Computed values

K2ZrTaN6 (I4/mmm) by PBEsol => mean atomic volume 14.8 Å^3/atom
PtBi2 (C2/m) by PBEsol => mean atomic volume 25.2 Å^3/atom; vs experimental value: PtBi2 (Pa-3): volume 25.09 Å³/atom (diffraction)